Simulation summary

Compound, Symmetry, Case, Theory, Remark, Total magnetic moment per atom [μB per atom], observed
TiFe₄In, "F4̄3m, No. 216", -, r2SCAN+rVV10, doubtful, 1.26, -
Ba₂MnN₃, "P1̄, No. 2", -, BEEF-vdW, -, 0.00, -
CaTi2O4-type ferroferric oxide, -, pressurized to 10 GPa, DFT (PBEsol), not the ground state, 1.23, Fe3O4 (Fd-3m) at ambient pressure: saturation moment per atom 0.571 μB (0 K)
Ba₂NbMoO₆, "Fm3̄m, No. 225", -, DFT (PBEsol), not the ground state, 0.04, -
FeMn₂PtNi₄, "Pmmm, No. 47", -, HISS, not the ground state, 1.94, -
monoclinic perovskite bismuth manganite, "C2/c, No. 15", ferromagnetic (100) planes stacked antiferromagnetically, TASK, -, 0.20, "BiMnO3 (monoclinic distorted perovskite, C2/c): saturation moment per atom 0.784 μB (magnetization)"
MgCrF₅, "C2/c, No. 15", moments aligned ↑↑↓↓, DFT-LDA, -, 0.00, -
BaSrCrNbO₆, "F4̄3m, No. 216", FM state, mBJ, -, 0.30, -
PdCoAu₆, "I4/mmm, No. 139", -, DFT (PBEsol), -, 0.25, -
Fe₆GaGe, "P6̄m2, No. 187", -, revTPSS, -, 1.68, -
Hf₃VO₈, "P4̄m2, No. 115", -, DFT (PBEsol), -, 0.08, -
TaAlCo₃Ni, "R3m, No. 160", -, DFT (PBEsol), -, 0.25, -